First-principles data

1. FeSO4 [P42/mmc]: r2SCAN+U formation energy per atom -1.48 eV per atom; vs experiment: FeSO4 (phase not stated): formation enthalpy -928.4 kJ/mol, or -1.604 eV/atom (298 K)
2. orthorhombic SnBa2S4 [Ama2, no. 40]: DFT-PBE mean atomic volume 31.2 A^3/atom; vs experiment: SnBa2S4 (Pna21): volume 29.54 Å³/atom (diffraction)
3. cubic Pd2MgGd [Fm-3m, no. 225]: DFT-r2SCAN rigidity modulus 19.5 GPa, Young's modulus 55 GPa
4. monoclinic MnBi4S7 [C2/m, no. 12]: DFT-r2SCAN density ρ 6.21 g cm⁻³, energy relative to competing phases 4 meV atom⁻¹, cohesive energy (E_coh) 3.29 eV per atom
5. hexagonal molybdenum dinitride [P-6m2, no. 187]: DFT-r2SCAN formation energy per atom -0.40 eV per atom
6. tetragonal Ru2LaAs2 [I4/mmm, no. 139]: BEEF-vdW density ρ 8.41 g cm⁻³, total DOS at the Fermi energy 0.53 per eV per atom
7. monoclinic Mn4La6P4O7 [Cm, no. 8]: DFT-r2SCAN mean atomic volume 18.4 A^3/atom
8. trigonal cesium nonachlorodibismuthate [P-3m1, no. 164]: a fit to the RPA's screening (on r2SCAN's bands) inverse screening length μ 1.20 Å⁻¹
9. trigonal ReMoN [P3m1, no. 156]: DFT-r2SCAN mean atomic volume 11.6 A^3/atom
10. orthorhombic VCuO3 [Cmcm, no. 63]: DFT-HSE06 theoretical lowest direct bandgap 1.02 eV
11. tetragonal NiLaSiN [P4/nmm, no. 129]: DFT-r2SCAN mean atomic volume 15.2 A^3/atom
12. rhombohedral HgBaS2 [R-3m, no. 166]: DFT-HSE06 theoretical Eg 3.34 eV
13. orthorhombic Be3Tl2S4 [C222, no. 21]: r2SCAN+rVV10 magnetic moment 0.00 Bohr magnetons per atom
14. monoclinic CoRbF4 [P21/c, no. 14]: r2SCAN+U fit to orders, Monte Carlo Néel temperature from energy mapping 177 K
15. orthorhombic Pd5KAs3 [Cmcm, no. 63]: DFT-r2SCAN mean atomic volume 18.7 A^3/atom
16. monoclinic ZrCu2Na2S4 [C2/m, no. 12]: r2SCAN+rVV10 formation energy per atom -1.23 eV per atom
17. rhombohedral ErNaS2 [R-3m, no. 166]: DFT-HSE06 (remark: 4f levels left out) theoretical lowest direct bandgap 4.10 eV
18. orthorhombic sodium lanthanum oxide [Pmmn, no. 59]: DFT-r2SCAN density ρ 5.01 g cm⁻³, energy relative to competing phases 27 meV atom⁻¹, cohesive energy (E_coh) 5.54 eV per atom
19. tetragonal In5CuSe8 [P-42m, no. 111]: r2SCAN+rVV10 mean atomic volume 27.5 A^3/atom
20. BaSr2TiS5 [I4/mcm]: DFT-HSE06 theoretical lowest direct bandgap 2.07 eV
21. CoMnF6 [R-3]: PBE+U magnetic moment 0.75 Bohr magnetons per atom
22. tetragonal ordered Sr0.5Ca0.5Rh2As2 [P4/mmm, no. 123], without spin polarization: DFT-r2SCAN mean atomic volume 19.2 A^3/atom
23. cubic Ni3Mn4As4 [P-43m, no. 215]: DFT-r2SCAN magnetic moment 1.47 Bohr magnetons per atom
24. orthorhombic NiLaSrO4 [Cmmm, no. 65]: DFT-r2SCAN magnetic moment 0.00 Bohr magnetons per atom
25. tetragonal CdSr2N2 [I4/mmm, no. 139], without spin polarization: DFT-r2SCAN formation energy per atom -0.54 eV per atom
26. FeCo2Pd [I-4]: DFT-r2SCAN formation energy per atom 0.02 eV per atom
27. BiF3 [P-3m1]: DFT-r2SCAN magnetic moment 0.00 Bohr magnetons per atom
28. monoclinic Fe2CuLiSe4 [Pc, no. 7], transition: Curie: PBE force theorem, Monte Carlo Curie temperature TC from force-theorem exchange parameters 1021 K
29. rhombohedral RuFe3Li4O8 [R-3m, no. 166]: r2SCAN+U maximum on-site magnetic moment 3.94 μ_B, magnetisation μ0M 1.28 T, unsigned degree of spin polarisation at EF 100 %, energy advantage of parallel spin alignment over the best alternative arrangement 17 meV per magnetic atom
30. orthorhombic In4Sc [Cmmm, no. 65]: DFT-r2SCAN magnetic moment 0.00 Bohr magnetons per atom
31. AlBO3 [P21/c]: DFT-r2SCAN formation energy per atom -2.92 eV per atom
32. tetragonal CuLiS [P42/mmc, no. 131]: r2SCAN+rVV10 magnetic moment 0.00 Bohr magnetons per atom